HP1-SiS₂ (No. 14); N12-SX; calculated band gap Eg: 4.36 eV
Pt₃S₂Se₄ (No. 156); HSEsol+SOC; calculated band gap Eg: 0.00 eV
ScGe₂ (No. 63), (001) in-plane biaxial strain of +1%; HSE12s; calculated band gap Eg: 0.00 eV; vs experiment: unstrained ScGe2 (Cmcm): band gap = 0 eV (a metal, no gap)
Ba₂SrPbS₄ (No. 10), keeping the Ba₂SrPbSe₄ lattice; vdW-DF3-opt1; calculated band gap Eg: 2.36 eV
K₂SrSnTe₄ (No. 121), uniaxial [100] strain of -0.75%; HISS+SOC; calculated band gap Eg: 1.85 eV
MnPtBr₆ (No. 148); MS1; calculated band gap Eg: 1.16 eV
VWS₂Se₂ (No. 8), keeping the MoWS₂Se₂ lattice; rVV10; calculated band gap Eg: 0.00 eV
SnCd₅S₂Te₄ (No. 8), keeping the SnGe₅S₂Te₄ lattice; DFT-PBEsol; calculated band gap Eg: 0.00 eV
YAlO₃ (No. 62); DD-r2SCANH; calculated band gap Eg: 8.65 eV
2H-WSe₂, strained +1.8% in shear between [11-20] and [0001]; rev-vdW-DF2; calculated band gap Eg: 0.96 eV; vs experiment: unstrained WSe2 (2H, P63/mmc): band gap = 1.2 eV
HgGaBr₄ (No. 2); rVV10; calculated band gap Eg: 1.99 eV
MgZn₂O₃ (No. 156); vdW-DF-C09; calculated band gap Eg: 1.37 eV; vs experiment: MgZn2O3 (alloy, P63mc): band gap = 3.99 eV (film, optical transmission)
Ti₂RhPtGa₂ (No. 187); v2-sregTM; calculated band gap Eg: 0.00 eV
ScGe₂BiSe₅ (No. 156); DFT-HSE06; calculated band gap Eg: 0.00 eV
RbKBi₂F₈ (No. 12); r2SCAN+D3(BJ); calculated band gap Eg: 5.25 eV
YNi2Cu4 (I4/mmm), on the lattice of YNi2Zn4; DFT-r2SCAN; calculated band gap Eg: 0.00 eV
CdO (No. 87), +3.6% [100] uniaxial strain, lateral dimensions fixed; DD-r2SCANH; calculated band gap Eg: 2.08 eV; vs experiment: CdO (Fm-3m): optical gap = 2.29 eV (polycrystal, direct, Burstein-shifted, electron concentration 0.9 to 1.6e20 cm-3, photocurrent quantum yield spectra)
Al₃Ga₂As₅ (No. 44); DFT-r2SCAN; calculated band gap Eg: 1.78 eV
Cd₂SnGeP₄ (No. 82), (100) in-plane biaxial strain of +2.4%; DD-RSH-CAM+SOC; calculated band gap Eg: 1.13 eV
cubic perovskite BaNbO₃, at 15 GPa; DFT-r2SCAN; calculated band gap Eg: 0.00 eV
Sc2C (P-3m1), +1% biaxial strain in the (0001) plane; r2SCAN+D3(BJ)-ATM; calculated band gap Eg: 0.00 eV
Mg2Zn2S3Te (Amm2), at 3 GPa; DD-r2SCANH; calculated band gap Eg: 2.71 eV
Zn₂PN₃ (No. 36), +2% [100] uniaxial strain, lateral dimensions fixed; DD-RSH-CAM; calculated band gap Eg: 4.76 eV; vs experiment: Zn2PN3 (Cmc21): optical gap = 3.7 eV (at an unstated temperature, by diffuse reflectance spectroscopy, on a powder)
MoN₂F₄ (No. 2), uniaxial [100] strain of +1.6%; r2SCAN+rVV10; calculated band gap Eg: 0.53 eV